DFT results

* ordered Al0.25In0.75P (space group P-43m, #215), neutral phosphorus on the indium site, 32-site supercell, all Δμ = 0 relative to the elemental phases: DFT-PBE energy of formation 2.2 eV
* B3BiAsSb (11-20) surface (space group P3m1, #156), 3.7 Å thick film: DFT-PBEsol conduction band minimum below the vacuum level 4.0 eV
* ordered Hf0.5Ti0.5Se2 (space group C2/m, #12), atomically thin sheet, 2 monolayers: PBE+D3(BJ) cleavage energy 0.5 J m-2
* WIrO4 (100) surface (space group P-42_1m, #113), 4.6 Å thick film: DFT-PBEsol surface formation energy 1.4 J m-2
* BiAsSb6Se12 (space group Pm, #6): MACE-MPA-0+D3(BJ) (machine-learned potential) G_VRH 16.37 GPa, Hill-averaged Young's modulus 42.65 GPa, highest Γ-point phonon frequency of the simulation cell 213.1 cm⁻¹, excess enthalpy over a mechanical mixture of R3m BiSb3Se6 and R3m AsSb3Se6 -0.201 meV per atom
* silicon carbide (SiC) (space group C2/m, #12), (100) facet, 14.9 Å thick film: DFT-PBEsol computed bandgap energy 0.3 eV; vs observed: bulk SiC (P63mc): band gap = 3.33 eV (optical)
* half-Heusler YNiBi (110) surface, 11.3 Å thick film: DFT-PBEsol work function 3.6 eV
* GaAl2Sb3 (space group P3m1), neutral Ga-on-Sb antisite (next to 1 Al and 3 Ga), 24-atom cell: revPBE computed max. energy gap near EF 0.440 eV, computed HOMO-LUMO energy gap ΔEHL 0.000 eV
* ZnCdGaAl3O8 (space group R3m), neutral O vacancy (next to 3 Al and 1 Zn), 28-atom cell: DFT-r2SCAN computed max. energy gap near EF 1.994 eV, computed HOMO-LUMO energy gap ΔEHL 1.994 eV
* Ti2NCl (space group P-6m2), (11-20) surface, 7.5 Å film: DFT-PBE mean density of states in a window of roughly ±0.2 eV centred on EF 0.804 states/eV per atom
* In3Ga2AlP6 (space group P3m1, #156), neutral gallium self-interstitial, 36-site supercell, all Δμ = 0 relative to the elemental phases: PBE+D2 (remark: doubtful: it includes the strain energy of another functional's geometry) energy of formation 3.0 eV
* IrCu (space group P-6m2): DFT-PBEsol formation energy 0.1 eV/atom
* AgCu2Sn (010) surface (space group P2_1/m, #11), 8.9 Å thick film: DFT-PBE average nearest-neighbour interatomic distance 2.669 angstrom, extent of the slab's atomic coordinates along the surface normal 7.056 angstrom, shortest interatomic contact 2.588 angstrom
* SnCdSeTe (space group R3m, #160), neutral tin on the tellurium site, calculated in a cell of 28 atoms: r²SCAN+SOC mean density of states in a window of roughly ±0.4 eV centred on EF 0.201 states/eV per atom
* ZrSiC2 (space group R3m, #160): DFT-PBEsol cell length a 3.286 angstrom, c-axis lattice parameter 16.86 angstrom
* CuGaSSe (space group P3m1): DFT-PBE volume per atom 22 Å³ per atom
* HfZrAu3In3 (space group Fmm2, #42): PET-MAD-S 1.6 (machine-learned potential) volume per atom 20 Å³ per atom
* RbTlO (space group P4/nmm), (100) surface, 10.2 Å film: HSE06@PBE computed min. direct gap 1.946 eV
* OsGa3 (001) surface (space group P4_2/mnm, #136), 16.9 Å thick film: DFT-r2SCAN (remark: doubtful: it includes the strain energy of another functional's geometry) surface formation energy 2.1 J m-2
* Ti2NbVO8 (space group P1, #1): optB88-vdW (remark: doubtful: it includes the strain energy of another functional's geometry) formation energy -3.1 eV/atom
* InGaMgO4 (11-20) surface (space group R3m, #160), 8.4 Å thick film: DFT-PBEsol conduction band minimum below the vacuum level 4.2 eV
* Nb2WMoS8 (space group Pmm2), In substituting for Nb (site 2 of 2), 1 in 4: r²SCAN+rVV10 substitution energy E_sub 4.2 eV
* Mn3ZnS4 (space group Pm-3m): PET-OMat-S (machine-learned potential) K0 45 GPa
* HfTe2 (space group P-3m1), sheet, 1 layer: MACE-MPA-0 (machine-learned potential) (remark: doubtful: it includes the strain energy of another functional's geometry) formation energy -0.8 eV/atom